{"formula": "orthorhombic germanium monosulfide", "sg": "Pnma, #62", "case": "freestanding sheet, 3L", "xc": "PBE0@PBE", "theoretical minimum direct energy gap [eV]": 2.834, "measured": "bulk GeS (Pnma): smallest direct gap 1.59 eV (single crystal, 295 K, photoreflectance)"}
{"formula": "rhombohedral Pb₂Rh₃Se₂", "sg": "R3̄m, #166", "case": "V_Pb⁰ (8-fold site), 28 atoms/cell", "xc": "DFT-PBEsol", "mean radial displacement of the defect's first coordination shell (positive outward) [Å]": 0.072, "greatest distance moved by any host atom [Å]": 0.096}
{"formula": "monoclinic KH₂PO₃S", "sg": "Cm, #8", "case": "V_H⁰, 32 atoms/cell", "xc": "DFT-r2SCAN", "total spin magnetic moment of the cell [Bohr magnetons]": 1, "largest single-site spin moment (m_max) [Bohr magnetons]": 0.388}
{"formula": "rhombohedral MoSeTe", "sg": "R3m, #160", "case": "freestanding sheet, 1 monolayer", "xc": "PBE+D3(BJ)", "energy of cleavage [J/m^2]": 0.59}
{"formula": "trigonal Ga₄Se₃S", "sg": "P3m1, #156", "case": "Se_S⁰, 32-atom cell, chemical potentials of the pure elements", "xc": "MACE-MPA-0+D3(BJ) (machine-learned potential)", "E_form [eV]": 0.16}
{"formula": "monoclinic Ti₂Hf₂CN", "sg": "Pm, #6", "xc": "DFT-PBE", "compression modulus [GPa]": 186}
{"formula": "orthorhombic In₂NP(110) slab", "sg": "Pmc2₁, #26", "case": "slab thickness = 10.0 Å", "xc": "DFT-PBEsol", "E_vac − E_CBM [eV]": 4.57}
{"formula": "D022 ZrAl3", "sg": "I4/mmm", "xc": "DFT-PBEsol", "remark": "doubtful: it includes the strain energy of another functional's geometry", "enthalpy of formation [eV/atom]": -0.47, "measured": "ZrAl3 (D023 tetragonal (tI16), I4/mmm): formation enthalpy -206.4 kJ/mol (298 K, solution calorimetry in liquid Al)"}
{"formula": "orthorhombic CuRuBC", "sg": "Amm2, #38", "xc": "MACE-MPA-0 (machine-learned potential)", "volume [A^3/atom]": 9.2}
{"formula": "orthorhombic AlSc₄N₅", "sg": "Immm, #71", "xc": "PET-OMat-S+D3(BJ) (machine-learned potential)", "volume [A^3/atom]": 10.7}
{"formula": "CuTlSe2", "sg": "I-42d", "case": "(110) surface, 6.2 Å film", "xc": "DFT-HSE06", "E_vac − E_CBM [eV]": 4.64}
{"formula": "tetragonal InKTe₂", "sg": "I4/mcm, #140", "xc": "DFT-PBEsol", "hole effective mass (harmonic mean over directions) [m_e]": 0.571}
{"formula": "tetragonal TiBrCl(100) slab", "sg": "P4/nmm, #129", "case": "slab thickness = 11.5 Å", "xc": "DFT-PBEsol", "remark": "doubtful: it includes the strain energy of another functional's geometry", "surface formation energy [J/m^2]": 0.29}
{"formula": "orthorhombic silver sulphide(100) slab", "sg": "Cmcm, #63", "case": "slab thickness = 7.0 Å", "xc": "PET-MAD-S 1.6 (machine-learned potential)", "surface formation energy [J/m^2]": 0.44}
{"formula": "Co", "sg": "Fm-3m", "case": "(111) surface, 12.2 Å film", "xc": "DFT-PBE", "average distance from each atom to its closest neighbor [Å]": 2.451, "vertical distance between the film's topmost and bottommost nuclei [Å]": 10.10, "minimum interatomic distance [Å]": 2.441}
{"formula": "monoclinic GaIn₄Sb₃As₂", "sg": "Cm, #8", "xc": "DFT-r2SCAN", "calculated density [g/cm³]": 5.563, "average distance from each atom to its closest neighbor [Å]": 2.654, "unit-cell parameter a [Å]": 23.16, "b [Å]": 4.446, "unit-cell edge length c [Å]": 6.286, "β (conventional cell) [deg]": 105.7}
{"formula": "gamma-MoC", "sg": "P-6m2", "case": "neutral Mo vacancy, 36-atom cell", "xc": "DFT-r2SCAN", "mean radial displacement of the defect's first coordination shell (positive outward) [Å]": 0.109, "greatest distance moved by any host atom [Å]": 0.132}
{"formula": "monoclinic ReMoS₄", "sg": "Pm, #6", "case": "freestanding sheet, 2L", "xc": "vdW-DF-cx", "D(E) averaged from about 0.2 eV below to about 0.2 eV above EF [states/eV per atom]": 0.490}
{"formula": "WSe2", "case": "sheet", "xc": "DFT-PBE", "E_vac − E_CBM [eV]": 3.39}
{"formula": "hexagonal AlInTi₄C₂", "sg": "P6̄m2, #187", "case": "B_C, 1/8 substitution", "xc": "AM05", "D(E) averaged from about 0.4 eV below to about 0.4 eV above EF [states/eV per atom]": 0.402}
{"formula": "In₂SbBi", "case": "(112̄0)-oriented film, roughly 7 Å in thickness, corresponding to a {110} face of the cubic parent", "xc": "DFT-HSE06", "theoretical VBM–CBM gap [eV]": 0.65}
{"formula": "alpha-tin(001) slab", "sg": "Fd3̄m, #227", "case": "9.8 Å film with H-terminated surfaces", "xc": "PBE+D3(BJ)", "IP [eV]": 4.66}
{"formula": "monoclinic Ga₂AlInO₆", "sg": "Cm, #8", "case": "V_O⁰ (site 2 of 6), 30 atoms/cell", "xc": "DFT-PBEsol", "theoretical maximum bandgap in the neighbourhood of the Fermi energy [eV]": 2.268, "theoretical occupied-unoccupied gap [eV]": 2.268}
{"formula": "MnP-type platinum silicide(001) slab", "case": "slab thickness = 8.9 Å", "xc": "RPBE", "work function [eV]": 4.71, "measured": "PtSi (Pnma): work function 5.4 eV (approximate mid-value of reported values)"}
{"formula": "hexagonal TaBaS₃", "sg": "P6₃/mmc, #194", "xc": "PET-OMat-S (machine-learned potential)", "volume [A^3/atom]": 24.3, "measured": "volume 23.31 Å³/atom (diffraction)"}
{"formula": "α-magnesium hydride(001) slab", "case": "slab thickness = 6.0 Å", "xc": "DFT-r2SCAN", "E_vac − E_CBM [eV]": 1.79}
{"formula": "cubic TiCo", "sg": "Pm3̄m, #221", "xc": "EAM (force field)", "compression modulus [GPa]": 129, "measured": "bulk modulus 154 GPa"}
{"formula": "monoclinic AlGaInLuO₆", "sg": "Cm, #8", "xc": "SevenNet-0 (machine-learned potential)", "volume [A^3/atom]": 12.0}
{"formula": "ScBiSSeTe", "case": "sheet", "xc": "DFT-PBE", "remark": "doubtful", "IP [eV]": 5.46}
{"formula": "GaAl5As6", "sg": "Pmm2", "case": "Sn substituting for As (site 2 of 4), 1 in 12", "xc": "PBE+D3(BJ)", "remark": "doubtful: it includes the strain energy of another functional's geometry", "energy of substitution [eV]": 1.96}
{"formula": "monoclinic LuScO₃(001) slab", "sg": "C2/m, #12", "case": "slab thickness = 5.9 Å", "xc": "DFT-PBE", "average distance from each atom to its closest neighbor [Å]": 2.086, "vertical distance between the film's topmost and bottommost nuclei [Å]": 4.585, "minimum interatomic distance [Å]": 2.016}
{"formula": "hexagonal close-packed rhenium(112̄0) slab", "case": "slab thickness = 8.3 Å", "xc": "DFT-PBEsol", "remark": "doubtful: it includes the strain energy of another functional's geometry", "surface formation energy [J/m^2]": 3.81}